With HSE06, we obtain for Na3InI2Cl4 in P-1, #2 a theoretical minimum direct energy gap of 3.150 eV.

Calculations on aluminum selenide (Al2Se3) in Imm2, #44 with HSE06 yield a theoretical minimum direct energy gap of 2.493 eV. In experiments on Al2Se3 (defect wurtzite, P63mc), the band gap is 3.1 eV (300 K).

Calculations on Fr5CuO2Te in P4/mmm, #123 (-2% (110) biaxial strain) with HSE06 yield a theoretical minimum direct energy gap of 1.530 eV.

With rSCAN, we obtain for KGaGe in P6_3/mmc, #194 a theoretical minimum direct energy gap of 0.596 eV.

Calculations on YNbN2 in P6_3/mmc, #194 (+4.5% (0001) biaxial strain) with HISS yield a theoretical minimum direct energy gap of 1.125 eV, an energy relative to the unstrained structure of 82.33 meV per atom and a mean in-plane normal stress in the tension-positive convention of 23.03 GPa.

Calculations on MgZnGeS4 in I-4 (+2.4% uniaxial strain along [110]) with HSE06 yield a theoretical minimum direct energy gap of 3.429 eV.

With HISS, we obtain for Sr2BiSbO6 in R-3, #148 (at a pressure of 2 GPa) a theoretical minimum direct energy gap of 4.758 eV.

Calculations on KLi2F3 in Immm, #71 with GW (G0W0 from HSE06) yield a theoretical minimum direct energy gap of 11.86 eV.

With HSE06, we obtain for RbBrF2 in P6_3/mmc, #194 (+1% (0001) biaxial strain) a theoretical minimum direct energy gap of 4.662 eV, an energy relative to the unstrained structure of 0.305 meV per atom and a mean in-plane normal stress in the tension-positive convention of 0.175 GPa.

Calculations on ordered AlP0.25As0.75 in P-4m2, #115 (+3% (001) biaxial strain) with LDA yield a theoretical minimum direct energy gap of 1.113 eV.

With r2SCAN, we obtain for BeCd2Te3 in P3m1, #156 (+1.2% (0001) biaxial strain) a theoretical minimum direct energy gap of 1.567 eV.

With M06-SX, we obtain for hexagonal yttrium oxide in P-3m1, #164 (+1.5% axial strain in the [1-100] direction) a theoretical minimum direct energy gap of 6.324 eV. In experiments on unstrained Y2O3 (Ia-3), the band gap is 5.6 eV (approximate).

Calculations on B-vanadium pentoxide (shear strain of +1.5% between the [001] and [010] directions) with HSE06 yield a theoretical minimum direct energy gap of 2.833 eV. Experimentally, unstrained V2O5 (Pmmn) has a smallest direct gap of 2.3 eV (powder, diffuse reflectance).

Calculations on wurtzite cadmium oxide with HSE06 yield a theoretical minimum direct energy gap of 1.054 eV. Experiment gives CdO (Fm-3m) a smallest direct gap of 2.2 eV.

Calculations on InGa6Sb7 in I-4m2, #119 with HSE06 yield a theoretical minimum direct energy gap of 0.594 eV.

With r²SCAN+rVV10, we obtain for SbScSe2Te in Cm, #8 a theoretical minimum direct energy gap of 0.973 eV.

Calculations on ordered Sn0.5Ge0.5S0.5Se0.5 in R3m, #160 (at a pressure of 1.5 GPa) with SCAN+rVV10 yield a theoretical minimum direct energy gap of 0.291 eV.

Calculations on Ba2SrCl6 in P-62m, #189 (shear strain of +4.5% between the [1-100] and [0001] directions) with HSE06 yield a theoretical minimum direct energy gap of 5.558 eV.

With HISS+SOC, we obtain for WO3 in Pbcm (+1.5% uniaxial strain along [100], other dimensions held) a theoretical minimum direct energy gap of 3.245 eV. As measured, unstrained WO3 (P21/c) has a smallest direct gap of 3.5 eV (direct optical gap, photoelectrochemical).

Calculations on red lead (Pb3O4) in P2_1/c, #14 with HSE06 yield a theoretical minimum direct energy gap of 2.936 eV.

Calculations on CuIn5S4Se4 in P-42m, #111 with PBEsol yield a theoretical minimum direct energy gap of 0.226 eV.

Calculations on NaSrSeCl in R3m, #160 with PBEsol yield a theoretical minimum direct energy gap of 2.626 eV.

With GW (G0W0 from HSE06), we obtain for Ca6Se3O2 in C2/m, #12 a theoretical minimum direct energy gap of 1.810 eV.

Calculations on ZnAsS3 in C2/m, #12 (+1.5% (001) biaxial strain) with DD-r²SCANH yield a theoretical minimum direct energy gap of 3.136 eV.